Computed values

| Formula | Space group | Functional | Remark | Computed band gap [eV] | lab value |
|---|---|---|---|---|---|
| orthorhombic Ga2Ru | Fddd, no. 70 | rev-vdW-DF2 | doubtful: the gap is so narrow that the bands may be crossed or inverted | 0.12 | band gap = 0.36 eV (polycrystal, 95% dense, Arrhenius fit of resistivity above 500 K) |